AuAlO₂ (Pna2₁) was studied in TM (remark: doubtful: it includes the strain energy of another functional's geometry), where its formation energy equals -1.7 eV/atom.

Within HSE06, Al₃B₃N₃SbP₂ (P31m) (+1.5% (0001) biaxial strain) is found to have an onset of strong absorption (10 per μm) of 3.290 eV, a reflectance at 589 nm of 22.98 %, a refractive index at 589 nm of 2.841, an extinction coefficient at 589 nm of 0.041, a refractive index at 193 nm of 2.501 and an extinction coefficient at 193 nm of 1.631.

AgIrS₂ (P-3m1) was studied in WC, where its calculated smallest direct gap equals 0.513 eV.

Within HSE06, UReB3 (P63/mmc) (+0.8% uniaxial strain along [11-20]) is found to have a calculated band gap of 0.0 eV.

Experimentally, unstrained PdSn3 (Cmce) has a volume of 22.60 Å³/atom (diffraction). PdSn₃ (Pmmn) (+1% (001) biaxial strain) was studied in r2SCAN, where its volume equals 24 Å³/atom.

A two-dimensional structure of ordered GeSe₀.₅Te₀.₅ (biaxially strained in plane by -1.5%) was studied in PET-OMAD-S (machine-learned potential) (remark: without LO-TO splitting), where its highest zone-center phonon equals 216 cm-1.

Ti₂Cu₃ (Cmcm) (applied [001]–[100] shear of +1.5%) was studied in r2SCAN, where its mean distance to the nearest neighbour equals 2.569 Å, its shortest distance from Cu to its first shell of neighbours equals 2.536 Å and its longest distance from Cu to its first shell of neighbours equals 2.835 Å.

Experiment gives unstrained C9H5N (P-1) a volume of 11.28 Å³/atom (120 K, diffraction). C9H5N (P-1) (+1.5% biaxial strain in the (001) plane) was studied in r²SCAN+D3(BJ), where its volume equals 11 Å³/atom.

Experimentally, unstrained NbCo2Al (Fm-3m) has a saturation moment per atom of 0.3375 μB. Heusler NbCo₂Al (uniaxial [001] strain of -1%) was studied in vdW-DF2, where its magnetic moment equals 0.5 μB/atom.

Experimentally, unstrained FeB (Pnma) has an ordered moment of 1.1 μB (for Fe, 4 K, magnetisation) and a magnetic anisotropy constant of 0.4 MJ/m³ (an effective constant for the orthorhombic crystal, at room temperature). Within PBEsol, FeB (Cmcm) (uniaxial [010] strain of +1%) is found to have a density of states within about 0.2 eV of the Fermi level of 0.812 states/eV per atom, a mean Fermi velocity of 2.530 10⁵ m/s, a spin polarisation near the Fermi level of -51.65 %, a largest spin moment on one atom of 1.214 μB, a magnetocrystalline anisotropy (positive for an easy axis) of 0.028 meV/atom and a magnetocrystalline anisotropy per volume (positive for an easy axis) of 0.586 MJ/m³.

HfSn3O8 (Cmmm) (-1.5% biaxial strain in the (100) plane) was studied in PBEsol (remark: without LO-TO splitting), where its highest zone-center phonon equals 789 cm-1.

Within LDA, Mg₂Y₃ (P4/mmm) (remark: doubtful) is found to have a refractive index at 193 nm of 1.190.